Formula	Symmetry	Case	lab value	Method	Mean atomic volume [Å3/atom]
Al2CuNi2Pt	P-4m2	at 5 GPa	-	LDA	14.2
Pb2S3Sn	I4/mmm	-1.5% uniaxial strain along [001]	-	PET-OMAD-S (machine-learned potential)	24.7
Pt7NiGe2Si6	Pm	-	-	LDA	14.7
nickeline (nickel arsenide)	-	-	volume 14.07 Å³/atom (diffraction)	PBE	14.5